| Formula | Symmetry | System | Functional | Remark | V/N [A^3/atom] | observed |
|---|---|---|---|---|---|---|
| Hg2Zn2Sb2BrCl | P3m1 | - | DFT-PBEsol | - | 30.1 | - |
| AlBN2 | P3m1 | +1.2% uniaxial strain along [0001] | DFT-PBEsol | - | 8.3 | - |
| tetragonal CdZnTe2 | No. 115 | +1.6% strain applied along the [001] axis | DFT-PBE | - | 32.9 | - |
| cubic Laves phase SrPd2 | - | - | PET-MAD-S 1.6 (machine-learned potential) | - | 20.2 | volume = 19.97 Å³/atom (diffraction) |
| Ti3AlN | Pm-3m | at 1.5 GPa | DFT-PBEsol | - | 13.5 | - |
| rhombohedral InGaSe2 | No. 160 | - | MACE-MPA-0+D3(BJ) (machine-learned potential) | - | 27.6 | - |
| rocksalt NbC | - | - | MS2 | - | 11.1 | volume = 11.16 Å³/atom (diffraction) |
| Ir7Pt | Cmmm | +2.4% biaxial strain in the (010) plane | vdW-DF-C09 | - | 14.6 | - |
| trigonal Li2SnN2 | No. 164 | - | DFT-PBE | - | 10.3 | - |
| monoclinic ZrCl4 | No. 13 | - | MACE-MPA-0+D3(BJ) (machine-learned potential) | - | 28.4 | volume = 27.82 Å³/atom (diffraction) |
| orthorhombic SnWO5 | No. 26 | +2% strain applied along the [001] axis | DFT-r2SCAN | - | 16.0 | - |
| cubic antiperovskite Ca3PbO | - | at 1 GPa | PW91 | - | 22.7 | Ca3PbO (Pm-3m) at ambient pressure: volume = 22.77 Å³/atom (diffraction) |
| HfPtTi | Pnma | at 10 GPa | DFT-PBE | - | 17.6 | - |
| fluorite-type BaCl2 | - | - | PET-MAD-S 1.6 (machine-learned potential) | - | 32.9 | volume = 32.95 Å³/atom (diffraction) |
| monoclinic TlTi5S8 | No. 12 | (001)-plane biaxial strain: -1.2% | PET-OMAD-S (machine-learned potential) | - | 17.6 | - |
| rhombohedral Al2PAs | No. 160 | (0001)-plane biaxial strain: +1% | DFT-r2SCAN | - | 22.1 | - |
| monoclinic In3GaN4 | No. 8 | (001)-plane biaxial strain: -2.4% | CHGNet 0.3.0 (machine-learned potential) | - | 14.6 | - |
| Sr2TiSnO6 | I4/m | - | DFT-PBEsol | - | 12.5 | - |
| Fe7Co | Im-3m | -1% biaxial strain in the (001) plane | DFT-PBEsol | - | 10.8 | - |
| hexagonal SnSiO4 | No. 186 | - | DFT-PBEsol | - | 22.4 | - |
| orthorhombic Ga2PSb | No. 25 | - | SevenNet-0 (machine-learned potential) | - | 24.8 | - |
| alpha-Sn | Fd-3m | at 3 GPa | DFT-PBE | - | 34.3 | Sn (Fd-3m) at ambient pressure: volume = 34.19 Å³/atom (diffraction) |
| orthorhombic InAlPSb | No. 25 | (001)-plane biaxial strain: -1% | PET-OMat-S (machine-learned potential) | - | 27.7 | - |
| orthorhombic W2O3Se3 | No. 35 | at 0.5 GPa | PET-OMat-S+D3(BJ) (machine-learned potential) | doubtful: it relaxed to a cell whose proportions differ from the given one's by over 8% | 25.9 | - |
| tetragonal YInF6 | No. 123 | (110)-plane biaxial strain: +1.5% | PET-MAD-S 1.6 (machine-learned potential) | - | 19.4 | - |
| tetragonal Ti2MnCo | No. 123 | - | DFT-PBEsol | - | 12.6 | - |
| CuAu-ordered InGaSb2 | - | - | PET-MAD-S 1.6 (machine-learned potential) | - | 31.9 | - |
| hexagonal Ta2NbC3 | No. 174 | - | PET-OMat-S (machine-learned potential) | - | 12.3 | - |
| orthorhombic Si3GeSn2 | No. 44 | +0.8% strain applied along the [001] axis | DFT-r2SCAN | - | 25.0 | - |
| In4P2AsSb | P-4m2 | - | PW91 | - | 29.3 | - |
| monoclinic GeSn3 | No. 10 | - | DFT (LDA) | - | 30.9 | - |
| orthorhombic BiNbO4 | No. 65 | at 12 GPa | PBEsol+SOC | - | 13.2 | BiNbO4 (P-1) at ambient pressure: volume = 13.55 Å³/atom (diffraction) |